triclinic AsAuSi in No. 1, Sn incorporated on the Si sublattice (site 2 of 2), site fraction 1/12 by mBEEF => calculated widest band gap in the vicinity of the Fermi level 0.570 eV, calculated energy gap between occupied and unoccupied states 0.570 eV
cubic platinum pernitride in No. 205 by HSE06 => calculated widest band gap in the vicinity of the Fermi level 2.408 eV, calculated energy gap between occupied and unoccupied states 2.408 eV
keatite (silica) by HSE06 => calculated widest band gap in the vicinity of the Fermi level 7.590 eV, calculated energy gap between occupied and unoccupied states 7.590 eV [measured: SiO2 (P3221): optical gap = 8.5 eV (the onset of absorption, not the exciton's peak, at 80 K, by optical absorption, on a single crystal)]
Be2SnGeAs4 in I-4, Ga substituting for Ge, 1 in 4 by r2SCAN => calculated widest band gap in the vicinity of the Fermi level 0.844 eV, calculated energy gap between occupied and unoccupied states 0.000 eV
rhombohedral GaIn3Mg2O8 in No. 166, Pb incorporated on the In sublattice, site fraction 1/12 by CAM-B3LYP (remark: doubtful) => calculated widest band gap in the vicinity of the Fermi level 3.451 eV
rhombohedral I6In2KY in No. 146, Br incorporated on the I sublattice (2-fold site), site fraction 1/18 by r2SCAN0 => calculated widest band gap in the vicinity of the Fermi level 4.287 eV, calculated energy gap between occupied and unoccupied states 4.287 eV
tetragonal mercury sulfide in No. 136, neutral vacancy on the S sublattice, periodic cell with 32 atoms by HSE06 => calculated widest band gap in the vicinity of the Fermi level 1.318 eV, calculated energy gap between occupied and unoccupied states 1.318 eV [measured: undoped HgS (trigonal): band gap = 2.0 eV (approximate value)]
YLuS3 in Cmcm, neutral He interstitial, 30-atom cell by HSE06 => calculated widest band gap in the vicinity of the Fermi level 1.589 eV, calculated energy gap between occupied and unoccupied states 1.589 eV